Within r²SCAN, PtMgP (No. 216) is found to have a heat of formation of -0.63 eV atom⁻¹.
MoNbS4 (No. 187) was studied in vdW-DF3-opt2, where its heat of formation equals -1.04 eV atom⁻¹.
Within rev-vdW-DF2, InOCl2 (C2/m) is found to have a heat of formation of -0.91 eV atom⁻¹.
BiAcTe4 (No. 129) was studied in r2SCAN+rVV10, where its heat of formation equals -0.89 eV atom⁻¹.
bismuth thioiodide (BiSI) (No. 62) was studied in r2SCAN+rVV10, where its heat of formation equals -0.48 eV atom⁻¹. Measurements on BiSI (Pnma) find a formation enthalpy of -116.3 kJ/mol (powder, 298 K, decomposition pressure measurements).
Within r²SCAN, Pt2TiSc (No. 225) is found to have a heat of formation of -1.04 eV atom⁻¹.
SnCoScLi (No. 216) was studied in r²SCAN, where its heat of formation equals -0.40 eV atom⁻¹.
Within r²SCAN, InCd2Sr (No. 140) is found to have a heat of formation of -0.24 eV atom⁻¹.
Tl4Pt3 (No. 166) was studied in r²SCAN, where its heat of formation equals -0.12 eV atom⁻¹.
SnBiTe2 (No. 166) was studied in r2SCAN+rVV10, where its heat of formation equals -0.14 eV atom⁻¹.
Mo3RbS3 (No. 176) was studied in r²SCAN, where its heat of formation equals -0.96 eV atom⁻¹.
Within r²SCAN, LuLaS3 (No. 63) is found to have a heat of formation of -2.45 eV atom⁻¹.
Within r2SCAN+rVV10, LiBi2 (P4/mmm) is found to have a heat of formation of -0.24 eV atom⁻¹.
AlNaSi2C3 (No. 194) was studied in r2SCAN+rVV10, where its heat of formation equals -0.08 eV atom⁻¹.
Ag2SiAs2 (No. 122) was studied in r²SCAN, where its heat of formation equals -0.01 eV atom⁻¹.
Within r²SCAN, Zn4MgSrP4 (No. 11) is found to have a heat of formation of -0.64 eV atom⁻¹.
CuCaLi6 (No. 123) was studied in r²SCAN, where its heat of formation equals 0.07 eV atom⁻¹.
Within r2SCAN+rVV10, SnPbIn2Na4 (No. 47) is found to have a heat of formation of -0.18 eV atom⁻¹.
Within DFT-LDA, LiGeSb (No. 216) is found to have a heat of formation of -0.14 eV atom⁻¹.
AlHS2 (No. 31) was studied in r²SCAN, where its heat of formation equals -0.82 eV atom⁻¹.
Pt3CdO6 (No. 65) was studied in r²SCAN, where its heat of formation equals -0.84 eV atom⁻¹.
BiSrBaSb2 (No. 44) was studied in r2SCAN+rVV10, where its heat of formation equals -0.97 eV atom⁻¹.
Zr2HI6 (No. 38) was studied in optB86b-vdW, where its heat of formation equals -0.83 eV atom⁻¹.
Within r2SCAN+rVV10, K4TeS2 (No. 166) is found to have a heat of formation of -1.14 eV atom⁻¹.